First-principles data

- AlB4NAs4 (R3m), 5 GPa: r²SCAN volume 13.3 Å³ per atom
- BaGe7P12 (R-3), biaxial ε_∥ = -1%, (0001) plane: MACE-MPA-0 (machine-learned potential) energy relative to the unstrained cell 1.559 meV/atom, mean in-plane stress, positive in tension -1.181 GPa
- NiAgCu5 (R3m), biaxial ε_∥ = +2%, (0001) plane: MS1 density of states within about 0.2 eV of the Fermi level 0.448 states/eV per atom
- BeZn5S5Se (P3m1): PBEsol formation energy -0.80 eV per atom
- C24H14N2O2Te2 (P21/c): rVV10 bulk modulus 15 GPa
- TaRh2Co (Ama2): r²SCAN density of states within about 0.2 eV of the Fermi level 0.726 states/eV per atom, shear modulus (Hill average) 134.8 GPa, Young's modulus (Hill average) 348.2 GPa, Poisson's ratio (Hill average) 0.292, longitudinal speed of sound in a polycrystal 5.807 km/s, transverse speed of sound in a polycrystal 3.148 km/s
- K2AlInSb2 (Cm): r²SCAN formation energy -0.47 eV per atom
- W2VCr2N5 (R3m): r²SCAN (remark: doubtful) density of states within about 0.2 eV of the Fermi level 0.425 states/eV per atom, spin polarisation near the Fermi level -22.07 %, largest spin moment on one atom 2.760 μB
- ZrTiB2 (P21/c): OFR2 density of states within about 0.4 eV of the Fermi level 0.581 states/eV per atom
- Lu3CuGeS7 (P63), at 7.5 GPa: HSE06 computed smallest direct gap 2.796 eV
- CrCoAl (I4mm): PBEsol density of states within about 0.2 eV of the Fermi level 0.969 states/eV per atom, mean Fermi velocity 1.606 10⁵ m/s, shear modulus (Hill average) 120.6 GPa, Young's modulus (Hill average) 302.8 GPa, elastic constant C11 387.3 GPa, elastic constant C12 87.84 GPa
- PdCu2Te6 (P-31m), biaxial ε_∥ = +1%, (0001) plane: MACE-MPA-0 (machine-learned potential) energy relative to the unstrained cell 1.326 meV/atom, mean in-plane stress, positive in tension 0.868 GPa
- C2H12B2N2 (P21/c), 6 GPa: LDA volume 5.5 Å³ per atom; vs measured: C2H12B2N2 (P21/c) at ambient pressure: volume = 7.55 Å³/atom (100 K, diffraction)
- NiCuSn2 (P21/m): PET-OMat-S (machine-learned potential) (remark: without LO-TO splitting) highest zone-center phonon 209 cm⁻¹
- Ba8LaYN10 (P4): PBEsol volume 20.5 Å³ per atom
- Y4SiO8 (C2/m): MACE-MPA-0 (machine-learned potential) formation energy -3.34 eV per atom